DFT results

According to r2SCAN, Ge3Sn (P-4m2) has a mean atomic volume of 25.8 Å³/atom.
At the GFN1-xTB (tight binding) level, AlB5P6 (Amm2) shows a mean atomic volume of 17.6 Å³/atom.
At the PBE+D3(BJ) level, BiNbC2 (P3m1) shows a mean atomic volume of 17.3 Å³/atom.
According to PET-MAD-S 1.6 (machine-learned potential), Ga2CdS4 (I-4) has a mean atomic volume of 22.8 Å³/atom. Measurements on it find a volume of 22.37 Å³/atom (diffraction).
At the SevenNet-l3i5+D3(BJ) (machine-learned potential) level, ScLuO2Br2 (P4mm) (ε_biax = -2.4% in the (001) plane) shows a mean atomic volume of 18.2 Å³/atom.
According to r2SCAN, Pb2TiRuO6 (I4/m) (+0.8% uniaxial strain along [001]) has a mean atomic volume of 12.3 Å³/atom.
According to GFN1-xTB (tight binding), InGaN2 (Cm) (-2.25% biaxial strain in the (010) plane) has a mean atomic volume of 14.5 Å³/atom.
At the LDA level, WCl6 (Im-3m) shows a mean atomic volume of 30.9 Å³/atom. Experiment gives WCl6 (R-3) a volume of 25.50 Å³/atom (diffraction).
According to PBEsol, Zr2SrBa3O8 (Amm2) has a mean atomic volume of 16.3 Å³/atom.
According to PET-OMAD-S (machine-learned potential), TaN (P6_3/mmc) has a mean atomic volume of 10.6 Å³/atom. When it is measured, the volume is 9.89 Å³/atom (diffraction).
At the PBEsol level, MgPb2TeO6 (Fm-3m) (+1.5% biaxial strain in the (001) plane) shows a mean atomic volume of 12.9 Å³/atom. In experiments on unstrained MgPb2TeO6 (Fm-3m), the volume is 12.72 Å³/atom (diffraction).
According to PBEsol, Sn2HfPb3O9 (P4/mmm) has a mean atomic volume of 13.6 Å³/atom.
At the PBE+D3 level, wurtzite HgTe (P6_3mc) (input geometry: Cmc2_1, No. 36) shows a mean atomic volume of 35.4 Å³/atom. When HgTe (F-43m) is measured, the volume is 33.70 Å³/atom (diffraction).
According to PET-OMAD-S (machine-learned potential), CuAu-ordered AlGaN2 (P-4m2) has a mean atomic volume of 10.9 Å³/atom.
According to LDA, AlInSb2 (P3m1) (-1% [11-20] uniaxial strain) has a mean atomic volume of 30.8 Å³/atom.
At the optB86b-vdW level, Ta2VSi6 (Fmmm) shows a mean atomic volume of 14.1 Å³/atom.